DFT (r2SCAN) predicts that monoclinic CrS has an electron DOS mass of 0.79 m_e, a smallest principal value of the conduction-band effective mass tensor of 0.24 m_e, an electron effective mass in the heaviest direction of 1.12 m_e, an energy separation to the next conduction band at the CBM of 0.68 eV, a hole DOS mass of 3.31 m_e and a lowest hole effective mass in any crystal direction of 0.64 m_e.
DD-r2SCANH with spin-orbit coupling predicts that BaO in R3m, #160 has a DD-r2SCANH minimum direct gap minus fundamental gap of 0.01 eV.
r2SCAN+rVV10 gives Ga2PbTe4 in I-4, #82 an enthalpy of formation of -0.4 eV atom⁻¹.
DFT (r2SCAN) gives Pt2B in Pnnm, #58 a D_calc of 16.95 g/cm3, a formation energy with respect to competing phases of -42 meV/atom, a cohesive energy of 6.14 eV atom⁻¹ and a N(E_F) of 0.20 per eV per atom.
r2SCAN, of the electrons alone, at long wavelengths predicts that ZnHgSiTe4 in I-4, #82 has a birefringence of 0.128 and a refractive index (RI) of 3.191.
G0W0 with spin-orbit coupling gives SnCsAsF6 in R3m, #160 a computed energy gap of 7.4 eV.
r2SCAN, of the electrons alone, at long wavelengths gives Al2Be3Na2F14 in P1, #1 a birefringence of 0.005 and a refractive index (RI) of 1.316.
DFT (r2SCAN) gives FeThAsN in P4/nmm, #129 an enthalpy of formation of -1.3 eV atom⁻¹.
r2SCAN+rVV10 gives LiBiSe2 in Fdd2 an ε(0) of 246.
DFT-PBEsol predicts that TiSiPo in P4/nmm, #129 has an Allen–Dynes logarithmic average frequency of 20.5 meV and a product λ⟨ω²⟩ of EPC constant and mean square phonon frequency of 178 meV².
In the lab, BP (zincblende, F-43m) shows a linear thermal expansion coefficient of 3.65 10⁻⁶/K. PBEsol, fully quasi-harmonic gives wurtzite BP in P6_3mc, #186 a mean linear thermal expansion coefficient at 300 K (full QHA, PBEsol) of 2.9 ppm/°C.
r2SCAN+rVV10 gives Ag2KP in Fddd, #70 an ε(0) of 15.
optB86b-vdW predicts that In3PbF5 in R32, #155 has an average volume per atom of 18 Å³ per atom.
r2SCAN+rVV10 predicts that AgBSe2 in I-42d, #122 has an enthalpy of formation of -0.1 eV atom⁻¹.
DFT-PBE gives Ba3NTe in P6_3/mmc, #194 a D_calc of 5.55 g/cm3, a formation energy with respect to competing phases of 82 meV/atom, a cohesive energy of 3.58 eV atom⁻¹ and a N(E_F) of 0.83 per eV per atom.
r2SCAN+rVV10 with independent particles and HSE06's gap gives ordered RbZnAs0.5P0.5 in P-6m2, #187 an IPA optical dielectric constant of 7.23, a spread in the absorption edge across light polarizations of 1.60 eV, a maximum theoretical power conversion efficiency (PCE) of a solar absorber layer 500 nm thick of 29.5 % and an optical absorption coefficient α at 589 nm of 6.23 per μm.
Measurements on HgAg2I4 (I-4) find a volume of 36.01 Å³/atom (diffraction). DFT (r2SCAN) gives HgAg2I4 in Pmn2_1, #31 an average volume per atom of 38 Å³ per atom.
DFT (r2SCAN) gives Li4Al3Si3O12Cl in P-43n an electronic dielectric constant of 2.37.
DFT (r2SCAN) predicts that Cs2Te·3H2O in P3m1, #156 has an average volume per atom of 19 Å³ per atom.
DFT (r2SCAN) predicts that MgSb2O4 in P2_1/c, #14 has an average volume per atom of 17 Å³ per atom.
DFT (r2SCAN) gives AlLiSi3 in P3m1, #156 an average volume per atom of 18 Å³ per atom.
r2SCAN+rVV10 predicts that Cs6HTe2F in Fm-3m, #225 has a net spin moment of 0.0 μ_B/atom.
r2SCAN+rVV10 gives ordered Cs0.5Na0.5BSe3 in P1, #1 a net spin moment of 0.0 μ_B/atom.
Measurements on TiOF2 (cubic, Pm-3m) find a density of 3.09 g/cm³ (X-ray diffraction). DFT (r2SCAN) gives TiOF2 in Pm, #6 a D_calc of 3.04 g/cm3 and a cohesive energy of 5.85 eV atom⁻¹.
DFT (r2SCAN) gives NiSrSb in P-6m2, #187 (wavelength: 633, thickness: 10) a smallest principal value of ħω_p of 1.83 eV, a reflectivity R(λ = 633 nm) of 38 %, a −ε_1/ε_2 at 633 nm of 0.00, a CIELAB lightness of 72, an a* value of -11 and a b* of 25.
DFT-PBEsol gives Co4CsP3 in P4mm, #99 a net spin moment of 0.0 μ_B/atom.
r2SCAN+rVV10 predicts that SnNa2O2 in C2/c, #15 has an average volume per atom of 16 Å³ per atom.
hybrid DFT (HSE06) predicts that Pt2TeI2 in I-4m2, #119 has a computed minimum vertical gap between the valence and conduction bands of 1.99 eV.
DFT (r2SCAN) predicts that ScLi4TeBr5 in C2/m, #12 (remark: without LO-TO splitting) has a maximum zone-center phonon frequency (no LO-TO splitting) of 306 cm⁻¹.
DFT (r2SCAN) gives BePtSi3 in Cm, #8 a D_calc of 6.15 g/cm3, a cohesive energy of 4.86 eV atom⁻¹ and a N(E_F) of 0.174 per eV per atom.
DD-r2SCANH with spin-orbit coupling predicts that Tl2SrO2 in R-3m has a DD-r2SCANH minimum direct gap minus fundamental gap of 0.18 eV.
DFT (r2SCAN) predicts that CoAlV2O8 in Cm has an electronic dielectric constant of 6.72, a min ω_opt(Γ) of 139 cm⁻¹, a wavenumber of the highest vibrational mode at the Brillouin zone center with TO–LO splitting of 1032 cm⁻¹, a frequency of the softest polar mode of 139 cm⁻¹ and a birefringence Δn at zero frequency of 2.40.